With HSE06, we obtain for an IrTiO₄(110) slab (I4₁md, No. 109) (9.3 Å thick film) a calculated E_g of 0.49 eV. Calculations on an ordered Sc₀.₄In₀.₆N(11-20) slab (R3m, No. 160) (7.0 Å thick film) with HSE06 yield a calculated E_g of 1.87 eV. Calculations on a Cu₂AgAu₃(101) slab (P4/mmm, No. 123) (10.9 Å thick film) with PBEsol yield a calculated E_g of 0.00 eV. With HSE06, we obtain for a Rh₃La₂Ge(10-10) slab (P6₃/mmc, No. 194) (9.7 Å thick film) a calculated E_g of 0.00 eV. Calculations on TiHfN (C2/m, No. 12) with r²SCAN yield a calculated E_g of 0.00 eV. Calculations on a ZnBeTe₂(010) slab (Cm, No. 8) (10.3 Å thick film) with HISS yield a calculated E_g of 2.76 eV. Calculations on a SnSrO₃(110) slab (Cmcm, No. 63) (6.1 Å thick film) with AM05 yield a calculated E_g of 1.94 eV. Experiment gives bulk SnSrO3 (Pnma) a band gap of 4.1 eV. With r2SCAN-L, we obtain for RhMoZr₂ (Fm-3m, No. 225) a calculated E_g of 0.00 eV.